1. YPb2TaO6 (space group #25): DFT-r2SCAN density 8.287 g/cm³, mean distance to the nearest neighbour 2.061 Å, lattice constant a 4.010 Å, lattice constant b 8.063 Å, lattice constant c 4.835 Å, mean distance from the Y site to its 6 nearest neighbours 2.273 Å
2. SiGeAs2O (space group #4): SevenNet-l3i5 (machine-learned potential) (remark: doubtful: it relaxed to a cell whose proportions differ from the given one's by over 8%) shear modulus (Hill average) 11.11 GPa, Young's modulus (Hill average) 27.96 GPa, Poisson's ratio (Hill average) 0.258, longitudinal speed of sound in a polycrystal 2.851 km/s, transverse speed of sound in a polycrystal 1.628 km/s, elastic Debye temperature 194.9 K
3. GeSb2Se2Te2 (space group #160): PBE+rVV10L formation energy -0.19 eV/atom
4. Sc2InGaS6 (space group #164): PW91 computed smallest direct gap 0.369 eV
5. GaAl2BN4 (space group #6): DFT-PBE formation energy -0.88 eV/atom
6. BaSrFeF6 (space group #41): PBE+U computed gap between filled and empty bands at the mesh's k-points, which can be wider than the band gap (0 if under 0.1 eV) 3.92 eV
7. NiCu3Al3 (space group #8): DFT-PBEsol lattice constant a 8.743 Å, lattice constant b 3.099 Å, lattice constant c 6.407 Å, density 6.333 g/cm³, mean distance to the nearest neighbour 2.480 Å, β of the conventional cell 94.05 °
8. AuCuSn2 (space group #58), +1.5% (100) biaxial strain: DFT-PBE density of states within about 0.2 eV of the Fermi level 0.345 states/eV per atom, energy relative to the unstrained cell 3.899 meV/atom, mean in-plane stress, positive in tension 2.040 GPa
9. CoBr2 (cobalt dibromide), freestanding sheet, constrained to the CoCl2 lattice: DFT-HSE06 largest spin moment on one atom 2.626 μB
10. antifluorite dilithium telluride (space group #225): WC computed smallest direct gap 2.989 eV
11. Si (elemental silicon), freestanding sheet: DFT-PBEsol mean in-plane Young's modulus of the sheet 70.37 N/m
12. K2Zn3N2Te (space group #191): DFT (LDA) computed smallest direct gap 0.782 eV
13. NiSi (space group Pmmn): DFT (LDA) volume 11.0 Å³/atom; vs measured: NiSi (Pnma): volume = 12.09 Å³/atom (diffraction)
14. AlSb (aluminium antimonide), +3% (001) biaxial strain: DFT (LDA) (remark: doubtful) static dielectric constant 13.8; vs measured: unstrained AlSb (zincblende, F-43m): static permittivity = 11
15. VHfS2Se2, freestanding sheet: DFT-PBEsol (remark: doubtful) work function 5.41 eV
16. zinc-blende ZnS, [111] axis strained uniaxially by +2%: HSE06@PBE computed smallest direct gap 3.282 eV; vs measured: unstrained ZnS (zincblende, F-43m): band gap = 3.66 eV (300 K, direct)
17. PbSi7C4 (space group #156): PET-MAD-S 1.6 (machine-learned potential) (remark: doubtful: it includes the strain energy of another functional's geometry) formation energy 0.15 eV/atom
18. KLaSn2O6 (space group #225): MACE-MPA-0+D3(BJ) (machine-learned potential) energy relative to the P4/mmm structure 97.23 meV/atom
19. WTaGe2Si2 (space group P4mm): DFT-PBE resistivity times mean free path, ρλ (along c) 58.22 10⁻¹⁶ Ω m²
20. ordered W0.5Mo0.5O3 (space group #103), [001] axis strained uniaxially by -0.75%: DFT-PBEsol computed smallest direct gap 0.762 eV
21. Ta2NiS5 (tantalum nickel sulfide) (space group #63), +1% biaxial strain in (010), no Poisson relaxation: DFT (LDA) energy relative to the unstrained cell 2.457 meV/atom, mean in-plane stress, positive in tension 2.139 GPa
22. alpha-trisilicon tetranitride: PET-OMat-S (machine-learned potential) formation energy -1.16 eV/atom; vs measured: formation enthalpy = -1.227 eV/atom (α)
23. Mg2CdZnO4 (space group #156), ordered P3m1 structure with 10% unlike-atom pairs: DFT-r2SCAN (remark: doubtful: it includes the strain energy of another functional's geometry) energy relative to the P3m1 order with 40% unlike pairs 5.063 meV/atom
24. Cu2WS4 (copper tungsten sulfide), freestanding sheet, +4% in-plane uniaxial strain perpendicular to the shortest lattice vector: PW91+U computed band gap 1.65 eV
25. zinc-blende tin monocarbide: DFT (LDA) shear modulus (Hill average) 91.49 GPa, Young's modulus (Hill average) 226.1 GPa, elastic constant C11 220.4 GPa, elastic constant C12 103.6 GPa, elastic constant C44 123.6 GPa
26. Si6GeSn5 (space group #156): DFT-PBE (remark: doubtful) shear modulus (Hill average) 31.80 GPa, Young's modulus (Hill average) 80.53 GPa, elastic constant C11 99.89 GPa, elastic constant C12 48.23 GPa, elastic constant C13 21.74 GPa, elastic constant C33 133.3 GPa
27. Mg2GeSiO6 (space group #146), -3.6% (0001) biaxial strain: rigid-ion Morse (force field) energy relative to the unstrained cell 41.17 meV/atom, mean in-plane stress, positive in tension -20.17 GPa
28. NbVGa6 (space group #12): PET-MAD-S 1.6 (machine-learned potential) (remark: without LO-TO splitting) highest zone-center phonon frequency 251 cm-1
29. α-titanium aluminium carbide 312: DFT-PBEsol volume 12.4 Å³/atom
30. Ta5Nb (space group #10), [001] axis strained uniaxially by +1.2%: DFT-PBEsol volume 17.7 Å³/atom
31. GePbCSn (space group #156): DFT-PBEsol density 7.840 g/cm³, mean distance to the nearest neighbour 2.470 Å, lattice constant a 3.506 Å, lattice constant c 16.34 Å, mean distance from the Pb site to its first shell of neighbours 2.891 Å
32. NaLi2F3 (space group #71), at p = 3 GPa: DFT-PBEsol longest distance from Na to its first shell of neighbours 2.199 Å, change in volume -4.405 %